Simulation summary

Q: What does HSE12+SOC give for CuKI$_2$ (I$\bar{4}$2d)?
A: The calculated band gap is 3.13 eV.

In the lab, Ag2GeS3 (Cmc21) shows a smallest direct gap of 2.13 eV (powder, UV-vis diffuse reflectance).
Task: estimate the evGW0@r2SCAN result for Ag2GeS3 (Cmc21).
Answer: calculated smallest direct gap 1.655 eV

Task: estimate the DFT-LDA result for MnK$_2$Cl$_4$Br$_2$ (I4/mmm).
Answer: largest spin moment on one atom 2.752 μB

Q: What does PET-OMAD-S (machine-learned potential) give for Cs2BaCaZnSe4 (Cm) (+3% biaxial strain in the (010) plane)?
A: The volume is 36.6 Å³/atom.

Q: What does MACE-MPA-0 (machine-learned potential) give for NbTa$_3$As$_4$O$_4$ (P1) (remark: without LO-TO splitting)?
A: The highest zone-center phonon is 516 cm-1.

Q: What does DFT-LDA give for GaZnAuTi (Pmmm) (remark: doubtful: it includes the strain energy of another functional's geometry)?
A: The formation energy is -0.40 eV/atom.

Task: estimate the PET-OMat-S (machine-learned potential) result for AuZr$_2$As$_4$ (P$\bar{4}$m2).
Answer: volume 19.9 Å³/atom

Task: estimate the PBEsol on HSE06 bands + spin-orbit coupling result for ordered In$_{0.5}$Al$_{0.5}$N (R$\bar{3}$m).
Answer: hole mobility at 300 K (in the basal plane) 52.73 cm²/(V s), hole mobility at 300 K (along c) 119.2 cm²/(V s), hole mobility at 300 K (in the strained plane, on average) 85.95 cm²/(V s) and hole mobility at 300 K (normal to the strained plane) 52.73 cm²/(V s)

Q: What does r2SCAN+rVV10 give for GaZr$_3$C (Pm$\bar{3}$m)?
A: The formation energy is -0.65 eV/atom.

Q: What does GGA-PBEsol give for LuGeS (P4/nmm)?
A: The resistivity times mean free path, ρλ (in the basal plane) is 10.66 10⁻¹⁶ Ω m², the resistivity times mean free path, ρλ (along c) is 105.2 10⁻¹⁶ Ω m², the Poisson's ratio (Hill average) is 0.239, the longitudinal speed of sound in a polycrystal is 4.553 km/s, the transverse speed of sound in a polycrystal is 2.667 km/s and the elastic Debye temperature is 329.5 K.

Q: What does r2SCAN+rVV10 give for ZnRu$_2$La$_2$ (Immm)?
A: The density of states within about 0.2 eV of the Fermi level is 0.542 states/eV per atom.

Q: What does r2SCAN+SOC give for AlAg$_2$La (Fm$\bar{3}$m)?
A: The volume is 22.1 Å³/atom.

Q: What does HSE12s give for L10 PtV?
A: The density of states within about 0.2 eV of the Fermi level is 0.437 states/eV per atom and the mean Fermi velocity is 6.853 10⁵ m/s.

Q: What does HSE12s give for TiScN (P$\bar{6}$m2) (constrained to the ScZrN lattice)?
A: The calculated band gap is 0.00 eV.

Task: estimate the HSE result for Pt$_5$Ag$_3$ (Amm2).
Answer: calculated band gap 0.00 eV

Q: What does GGA-PBEsol give for Pt5Pd (Cmmm) (+3% shear strain between [001] and [100])?
A: The density of states within about 0.2 eV of the Fermi level is 1.748 states/eV per atom, the energy relative to the unstrained cell is 3.437 meV/atom and the shear stress is 2.530 GPa.

Q: What does HSE06+D3(BJ) give for Sb$_2$S$_2$Te (Cm)?
A: The volume is 25.2 Å³/atom.

Task: estimate the BLYP result for TaNbWCu3 (Pm) (remark: doubtful: it includes the strain energy of another functional's geometry).
Answer: formation energy 0.23 eV/atom

Q: What does GGA-PBEsol give for CoAl4 (I4/mmm) (+1.12% shear strain between [110] and [001])?
A: The resistivity at 300 K is 8.4 μΩ cm.

Task: estimate the r²SCAN result for WN (P63mc).
Answer: density of states within about 0.2 eV of the Fermi level 0.668 states/eV per atom, mean Fermi velocity 4.058 10⁵ m/s, Drude plasma energy (mean over directions) 5.462 eV, Drude plasma energy (in the basal plane) 4.785 eV, Drude plasma energy (along c) 6.610 eV and resistivity times mean free path, ρλ (mean over directions) 7.844 10⁻¹⁶ Ω m²

Task: estimate the rVV10 result for Ge$_2$TeSe$_4$S$_2$ (C2) (uniaxially strained by -3% along [010]) (remark: without LO-TO splitting).
Answer: highest zone-center phonon 293 cm-1

Task: estimate the r²SCAN result for Ca3SnF2 (Cmcm) (-0.8% biaxial strain in the (001) plane).
Answer: lowest optical phonon at the zone centre (negative if imaginary) 48.00 cm⁻¹

Task: estimate the r²SCAN result for CoCrN2 (P63mc) (on the lattice of CoMoN2).
Answer: density of states within about 0.2 eV of the Fermi level 0.324 states/eV per atom, spin polarisation near the Fermi level -35.29 % and largest spin moment on one atom 2.219 μB

Q: What does optB88-vdW give for IF (Cmcm) (remark: doubtful: it relaxed to a cell whose proportions differ from the given one's by over 8%)?
A: The calculated band gap is 0.11 eV.